DFT results

| crystal | symmetry | case | theory | calculated band gap [eV] | measured |
|---|---|---|---|---|---|
| PbCaTi2O6 | #63 | - | LAK | 1.78 | - |
| YLuAl2O6 | #51 | - | HSE06@PBE | 6.35 | - |
| Al6PAs5 | #6 | -4.5% (001) biaxial strain, out-of-plane dimension fixed | DFT (LDA) | 0.85 | - |
| WMoS2Se2 | P-6m2 | at 4 GPa | PBE0 | 1.66 | WMoS2Se2 (alloy, P63/mmc): optical gap 1.74 eV (nanostructure, UV-Vis absorbance) |
| Ga4TeSe2S | #156 | - | GW (G₀W₀@PBE) | 1.34 | - |
| Ag3SbO3 | I-43m | - | DFT (PBEsol) | 0.00 | - |
| NiCu7In4 | #164 | P = 4 GPa | DFT (LDA) | 0.00 | - |
| TaNbP2 | C2 | +0.5% biaxial strain in the (010) plane | mBJ | 0.00 | - |
| Ga3AlP4 | #8 | -2% (010) biaxial strain | MS2 | 1.58 | - |
| Cd3B2Ge3C2 | P-6m2 | at 1.5 GPa | DFT (r2SCAN) | 0.00 | - |
| Ru2PS2Br | P21 | +1.5% biaxial strain in the (001) plane | DFT (PBE) | 0.00 | - |
| Fe3Pt2Co3 | #115 | -0.5% (001) biaxial strain | DFT (PBEsol) | 0.00 | - |